defect chalcopyrite HgAl2Te4 by LDA -> formation energy from the elements -0.39 eV per atom
V2S3Se (space group P-6m2) by PBE+D3(BJ) -> lattice parameter a 3.180 Å, cell parameter along the c axis 23.43 Å, D_calc 4.484 g/cm³, mean nearest-neighbour (NN) spacing 2.379 Å, shortest center-to-vertex distance in the S coordination polyhedron 2.352 Å, longest S–neighbour distance in the first coordination sphere 2.355 Å
LuAg2GaO4 (space group P1) by MACE-MPA-0 (machine-learned potential) -> mean atomic volume 14.1 Å3/atom
YVN2Br2 (space group R3m), at 0.5 GPa by PBE -> theoretical bandgap energy 0.91 eV
Ti6CoCu (space group P-6m2) by WC (remark: doubtful: it includes the strain energy of another functional's geometry) -> formation energy from the elements -0.01 eV per atom
TlVO2F2 (space group P21) by r2SCAN -> magnetic moment 0.00 μB/atom
CaZrSb2 (space group R-3m) by MACE-MPA-0 (machine-learned potential) -> softest optical mode frequency at q = 0 (negative if unstable) 110.2 1/cm
Al3PAsSb (space group P3m1) by PBE+D3 -> K_0 65 GPa
SiGe (space group P63mc), started as P63mc by PBE -> K_0 75 GPa
Mg2CdZnO4 (space group P3m1), +4.5% shear deformation between [1-100] and [0001] by PBEsol -> softest optical mode frequency at q = 0 (negative if unstable) 55.12 1/cm
AgIn2 (space group R-3m) by revPBE -> N(E) within ~0.2 eV of E_F 0.400 states/eV per atom, average Fermi velocity 10.89 10⁵ m/s
InY2AlN4 (space group P3m1) by PET-OMat-S (machine-learned potential) -> mean atomic volume 15.9 Å3/atom
GaAl2B3As6 (space group P3m1) by MACE-MPA-0 (machine-learned potential) (remark: without LO-TO splitting) -> highest phonon wavenumber at q = 0 (without LO–TO splitting) 451 1/cm
CuCl (space group I41/amd) by PBEsol (remark: without LO-TO splitting) -> highest phonon wavenumber at q = 0 (without LO–TO splitting) 401 1/cm; vs expt.: CuCl (F-43m): highest zone-centre phonon = 173 cm⁻¹ (single crystal, 80 K, Raman)
WReS2Se2 (space group P-6m2) by revTPSS (remark: doubtful: it includes the strain energy of another functional's geometry) -> formation energy from the elements -0.46 eV per atom
RbAsF6 (space group R-3), at 6 gigapascals by PBE+D3(BJ) -> mean atomic volume 13.6 Å3/atom
RuMoN2 (space group P-3m1) by rSCAN -> mean atomic volume 9.8 Å3/atom
LaCr2B6 (space group Immm) by PBEsol -> formation energy from the elements -0.58 eV per atom
WNbS2Se2 (space group P3m1) by GFN1-xTB (tight binding) -> softest optical mode frequency at q = 0 (negative if unstable) 15.03 1/cm
α-BiB3O6 (space group C2), under biaxial strain of +0.75% in the (100) plane by PBE -> softest optical mode frequency at q = 0 (negative if unstable) 107.3 1/cm
GeSiC2 (space group P3m1), +2% biaxial strain parallel to (0001), zero out-of-plane strain by PBEsol -> strain energy 14.32 meV atom⁻¹, average of the two in-plane principal stresses (tension taken as positive) 10.10 GPa
Sr2CuWSe6 (space group Fm-3m) by PBE -> N(E) within ~0.2 eV of E_F 0.631 states/eV per atom
Ti3Al (space group P63/mmc), -2.25% biaxial strain in the (0001) plane by r2SCAN -> mean atomic volume 16.0 Å3/atom; vs expt.: unstrained Ti3Al (P63/mmc): volume = 16.72 Å³/atom (300 K, diffraction)
LiNbO3-type InFeO3, under biaxial strain of -1% in the (11-20) plane by SevenNet-l3i5 (machine-learned potential) (remark: not the ground state) -> strain energy 1.747 meV atom⁻¹, average of the two in-plane principal stresses (tension taken as positive) -2.400 GPa
Sn2HfGeN4 (space group Cm), +1.2% shear strain between [100] and [010] by PBE -> mean nearest-neighbour (NN) spacing 1.998 Å, shortest center-to-vertex distance in the Sn coordination polyhedron 2.233 Å, longest Sn–neighbour distance in the first coordination sphere 2.303 Å
SrCaSn2O6 (space group P4/mmm) by PBE -> D_calc 5.619 g/cm³, mean nearest-neighbour (NN) spacing 2.206 Å, lattice parameter a 4.085 Å, cell parameter along the c axis 8.168 Å, mean distance between the tin site and the 6 closest atoms 2.042 Å
Co2PtMn (space group Pmmm) by LAK (remark: not the ground state) -> magnetic moment 1.91 μB/atom
SiC (space group P-6m2) by PET-OMat-S (machine-learned potential) -> single-crystal elastic constant C44 109.2 GPa, polycrystalline Poisson's ratio ν (Hill average) 0.114, speed of sound (longitudinal, polycrystalline) 12.01 km/s, speed of sound (shear waves, polycrystal) 7.928 km/s, Debye temperature from elastic constants 1158 K; vs expt.: SiC (3C, F-43m): Debye temperature = 1200 K (300 K); SiC (phase not stated): Poisson's ratio = 0.19 (ceramic, sintered), longitudinal speed of sound = 12200 m/s (ceramic, density 3.1 g/cm3, acoustic microscopy pulse echo), transverse speed of sound = 7750 m/s (ceramic, ultrasonic pulse-echo)
MgZnO2 (space group P4/mmm) by rSCAN -> theoretical lowest direct bandgap 3.674 eV; vs expt.: MgZnO2 (alloy, P63mc): band gap = 4.5 eV (film)
Hf2ZrS6 (space group C2/m), +3% biaxial strain parallel to (001), zero out-of-plane strain by PBE+D3(BJ) -> theoretical lowest direct bandgap 1.096 eV
Er2Mn5Fe6Co6 (space group R-3m) by PBE -> mean atomic volume 12.8 Å3/atom
LiAgSe (space group P4/nmm), under biaxial strain of +2% in the (001) plane by PBE0 -> theoretical lowest direct bandgap 2.494 eV